Task: estimate the DFT (PBE) result for DyRbTe3Zn (No. 63).
Answer: mass per unit volume 5.38 g/cm^3 and E_compound − E_competing phases -6 meV/atom

Task: estimate the DFT (r2SCAN) result for AuCrO2 (No. 166).
Answer: heat of formation -1.59 eV/atom

Task: estimate the r2SCAN+rVV10 result for Cl9Mo2Rb3 (No. 160).
Answer: net magnetization 0.00 μB per atom

Q: What does hybrid DFT (HSE06) give for Mn2NaO8Tl (No. 82)?
A: The computed smallest valence-to-conduction band separation at the same k-point is 1.82 eV.

Task: estimate the DFT (r2SCAN) result for B6Pb (No. 221).
Answer: V/N 10.7 Å³/atom

Q: What does DFT (r2SCAN) give for Re2MnNiSi2 (Cmcm) (no spin)?
A: The V/N is 11.8 Å³/atom.

Q: What does DFT (PBE) give for double perovskite Ca2LuNbO6?
A: The V/N is 13.1 Å³/atom.

Q: What does DFT (PBE) give for BiO4Re (No. 63)?
A: The rigidity modulus is 63.7 GPa and the E-modulus is 165 GPa.

Task: estimate the DFT (PBE) result for BaCdO2 (No. 122).
Answer: net magnetization 0.00 μB per atom

Task: estimate the DFT (r2SCAN) result for CdMgN6Re3 (No. 146).
Answer: heat of formation -0.21 eV/atom

Task: estimate the DFT (r2SCAN) result for Co4Sc3Si8Zr5 (No. 6).
Answer: V/N 15.9 Å³/atom

Q: What does DFT (r2SCAN) give for AlB2-type B2U?
A: The K_0 is 205 GPa.
Experimentally, it has a bulk modulus of 216 GPa.

Task: estimate the r2SCAN+rVV10 result for AuGe4Rb3 (No. 59).
Answer: K_0 22 GPa

Task: estimate the DFT (r2SCAN) result for TaWOs (I4mm).
Answer: net magnetization 0.00 μB per atom

Q: What does DFT (r2SCAN) give for AuGaTi (No. 194)?
A: The heat of formation is -0.48 eV/atom.

Task: estimate the DFT (r2SCAN) result for K2O4Os (No. 189).
Answer: mass per unit volume 4.96 g/cm^3 and cohesion energy 4.59 eV/atom

Task: estimate the HSEsol result for GeLi2Se4Zn (No. 82).
Answer: net magnetization 0.00 μB per atom

Task: estimate the r2SCAN+rVV10 result for Pt4Sb4Zr3 (No. 121).
Answer: V/N 23.0 Å³/atom

Task: estimate the DFT (r2SCAN) result for Si3B2C4S (I-4m2).
Answer: mass per unit volume 3.17 g/cm^3, E_compound − E_competing phases 76 meV/atom and cohesion energy 6.20 eV/atom

Task: estimate the r2SCAN+U result for CaFe2O5Sr (No. 8).
Answer: mass per unit volume 4.52 g/cm^3 and E_compound − E_competing phases 11 meV/atom

Q: What does r2SCANh give for double perovskite La2O6TiZn?
A: The computed energy gap is 4.34 eV.
Experimentally, it has a band gap of 3.9 eV (powder, diffuse reflectance).

Task: estimate the r2SCAN+rVV10 result for TlAuF4 (I4/mcm).
Answer: mass per unit volume 7.48 g/cm^3, E_compound − E_competing phases 83 meV/atom and cohesion energy 3.17 eV/atom

Task: estimate the DFT (r2SCAN) result for Al5RhY3 (No. 166).
Answer: mass per unit volume 4.78 g/cm^3, E_compound − E_competing phases 12 meV/atom, cohesion energy 4.68 eV/atom and DOS at the Fermi level 0.53 per eV per atom

Task: estimate the DFT (r2SCAN) result for Mn2N2Na (No. 139).
Answer: heat of formation -0.35 eV/atom